Simulation summary

r2SCAN+rVV10 run on LuNi2B2C (I4/mmm) finished: bulk modulus B = 208 GPa
r2SCANh run on alpha-gallium nitride finished: bulk modulus B = 204 GPa; vs experiment: bulk modulus = 188 GPa (hexagonal)
r2SCAN+D4 run on copper indium telluride (I-42d) finished: bulk modulus B = 51 GPa; vs experiment: bulk modulus = 45.4 GPa (chalcopyrite)
optB88-vdW run on CuCrO2 (R-3m) finished: bulk modulus B = 155 GPa; vs experiment: bulk modulus = 156.7 GPa (powder, high-pressure X-ray diffraction)